Calculated properties

Compound & Symmetry & experiment & Functional & Result \\
\hline
Pb8Cd2SeS5Te4 & Cm & - & hybrid DFT (HSE06) & ρ 7.576 g cm⁻³; mean nearest-neighbor separation 2.920 Å; lattice parameter along the a axis 35.62 Å; lattice parameter b 4.257 Å; length of lattice vector c 7.618 Å; conventional unit-cell parameter β 92.94 ° \\
beta-RuP4 & - & density = 4.84 g/cm³ (h (triclinic), 298 K, X-ray density), a = 4.713 Å (diffraction, on the paper's own axes) & DFT (r2SCAN) & ρ 4.802 g cm⁻³; mean nearest-neighbor separation 2.207 Å; lattice parameter along the a axis 4.726 Å; lattice parameter b 7.163 Å; length of lattice vector c 7.539 Å; average bond length from Ru to its 6 closest atoms 2.376 Å \\
FrNa2Li3P2 & R-3m & - & hybrid DFT (HSE06) & ρ 2.941 g cm⁻³; mean nearest-neighbor separation 2.686 Å; lattice parameter along the a axis 5.737 Å; length of lattice vector c 20.91 Å; average bond length from Li to its 2 closest atoms 2.376 Å \\
Ti6Ru4CuRh & I4/mmm & - & DFT (r2SCAN) & ρ 8.188 g cm⁻³; mean nearest-neighbor separation 2.651 Å; lattice parameter along the a axis 4.359 Å; length of lattice vector c 18.32 Å; average bond length from Cu to its 8 closest atoms 2.667 Å; average bond length from Rh to its 8 closest atoms 2.667 Å \\